First-principles data

crystal  symmetry  system  functional  remark  result  experiment
hcp Pb  -  -  EAM (force field)  -  V/N 30 Å3/atom  volume = 29.31 Å³/atom (diffraction)
monoclinic PtBrCl  Cc  biaxially strained by +1.5% in the (010) plane  rev-vdW-DF2  doubtful  mh* (harmonic average over directions) 1.708 m_e  -
trigonal CsRbI2  P-3m1  -  PBEsol  -  computed band gap 3.8 eV  -
EuCoGa4  Cmcm  -  PBE+U  -  highest spin moment of any atom 6.680 Bohr magnetons  -
trigonal Mn2NiO3  P-3m1  -2.4% strain applied along the [0001] axis  PBEsol  -  mean density of states in a window of roughly ±0.2 eV centred on EF 1.084 states/eV per atom; spin polarization near EF -32.76 %; highest spin moment of any atom 4.026 Bohr magnetons; E(ε) − E(0) 7.616 meV atom⁻¹; σ_uniaxial (tensile > 0) -3.346 GPa  -
CdHgS2  Pmm2  -  PBE  -  computed smallest direct gap 0.187 eV  -
talmessite (Ca2MgH4As2O10)  -  -  PBEsol  -  mh* (harmonic average over directions) 3.175 m_e  -
hexagonal LaRu3Si2  P6/mmm  -  r2SCAN  -  V/N 17 Å3/atom  LaRu3Si2 (P63/m): volume = 16.55 Å³/atom (diffraction)
trigonal In2Ga2Se3Te  P3m1  -  SevenNet-0+D3(BJ) (machine-learned potential)  without LO-TO splitting  highest-frequency Γ mode without LO–TO splitting 254 cm-1  -
trigonal In4Ga4SSe7  P3m1  -  LDA  -  mh* (harmonic average over directions) 0.131 m_e  -
monoclinic GaAlO3  Cm  -  HSE06@PBE  -  computed band gap 5.0 eV  GaAlO3 (alloy, R-3c): band gap = 6.45 eV (film, XPS energy-loss onset)
tetragonal Ba2SnPbO6  P4/mmm  -  SevenNet-0 (machine-learned potential)  -  Voigt–Reuss–Hill shear modulus 69.20 GPa; E_Hill 172.3 GPa; Poisson's ratio νH in the Hill approximation 0.245; longitudinal sound velocity vl (polycrystalline) 5.257 km s⁻¹; transverse sound velocity vt of the polycrystalline aggregate 3.056 km s⁻¹; elastic Debye temperature θD 403.9 K  -